First-principles data

Calculations on BCu₁₅Sb₄Te₂₀ (#82) with r2SCAN (remark: −0.85 eV and −0.66 eV on other faces) yield an adsorption energy of NH3 by r2SCAN of -1.22 eV. Calculations on YPtNbO6 (Pna21) with r2SCAN yield a density of 7.25 g/cm³, an energy above competing phases of 56 meV/atom and a cohesive energy of 6.16 eV/atom. With HSE06+D3, we obtain for HfS₁₄Ti₆ (#148) a formation energy of -1.46 eV per atom. With r2SCAN, we obtain for the (111) surface of Nb4FeOs3Sb4 (P-43m) (no spin) (remark: may be polar) a surface energy of 1.94 J/m². With r2SCANh, we obtain for cubic potassium tantalum oxide a magnetic moment of 0.00 μB per atom. With r2SCAN, we obtain for Pd5AgSn2 (Pbam) a calculated band gap of 0.00 eV. Calculations on C₂Sn₂Zr₃ (#166) with r2SCAN yield a density of 7.17 g/cm³, an energy above competing phases of 77 meV/atom, a cohesive energy of 6.28 eV/atom and a states at Fermi level of 0.27 per eV per atom. Calculations on AuIn (Fm-3m) with r2SCAN yield a formation energy of -0.22 eV per atom. In experiments on AuIn (phase not stated), the formation enthalpy is -10.8 kcal/mol (298.15 K). Calculations on Mg3Si2Te6 (P-31c) with r2SCAN+rVV10 yield a density of 4.70 g/cm³, an energy above competing phases of -9 meV/atom and a cohesive energy of 3.34 eV/atom. Calculations on the (011) surface of MnSn3O8 (P21/c) with r2SCAN+rVV10 (remark: may be polar) yield a surface energy of 1.84 J/m². With r2SCAN, we obtain for CNTaW (#174) a density of 14.39 g/cm³, an energy above competing phases of 200 meV/atom, a cohesive energy of 7.65 eV/atom and a states at Fermi level of 0.14 per eV per atom. Calculations on Tl(IO3)(SeO4) (P-1) with r2SCAN+rVV10 yield a volume of 14.7 Å³ per atom. Calculations on Co₃Ge₂S₂ (#166) with r2SCAN yield a density of 6.75 g/cm³, an energy above competing phases of 170 meV/atom, a cohesive energy of 4.13 eV/atom and a states at Fermi level of 0.26 per eV per atom. With G0W0@r2SCAN, we obtain for InO (indium(II) oxide) (#139) a calculated band gap by G0W0 of 1.82 eV. Calculations on the (102) face of NiSc (#62) (no spin) with r2SCAN yield a work function of 3.50 eV. Calculations on Al₂LiSbTe₂ (#36) with HSE06 yield a calculated least direct gap of 2.16 eV and a calculated band gap with spin-orbit coupling of 1.99 eV. With r2SCAN+rVV10, we obtain for BaAlC (R-3m) a magnetic moment of 0.00 μB per atom. Calculations on Er3NiPd (R3) with r2SCAN yield a shear modulus of 10 GPa and a Young's modulus of 28 GPa. With DD-r2SCANH with spin-orbit coupling, we obtain for WO3 (R3c) a calculated band gap of 3.89 eV. Measurements on WO3 (phase not stated) find a band gap of 2.8 eV (orthorhombic). With HSE06, we obtain for SrNb₂O₆ (strontium metaniobate) (#162) a calculated least direct gap of 5.30 eV and a calculated band gap with spin-orbit coupling of 5.29 eV. Measurements on SrNb2O6 (P21/c) find a band gap of 4.18 eV (powder, UV-vis diffuse reflectance absorption edge). With r2SCAN, we obtain for AuPd₈Zn₂ (#12) a volume of 14.8 Å³ per atom. With the study of doping limits (r2SCAN+rVV10, against HSE06's band edges), we obtain for CaMg₃Se₄ (#123) a p-type doping limit above the valence-band top of 0.05 eV, a n-type doping limit below the conduction-band bottom of -0.39 eV and a higher doping limit of 0.05 eV. Calculations on KSb (#154) with HSE06+D3 yield a calculated least direct gap of 1.49 eV, a calculated band gap with spin-orbit coupling of 1.28 eV, a density of 3.65 g/cm³ and an energy above competing phases of 94 meV/atom. When KSb (P21/c) is measured, the band gap is 0.9 eV and the density is 3.52 g/cm³ (X-ray). Calculations on BW₃ (#63) with r2SCAN yield a volume of 13.3 Å³ per atom.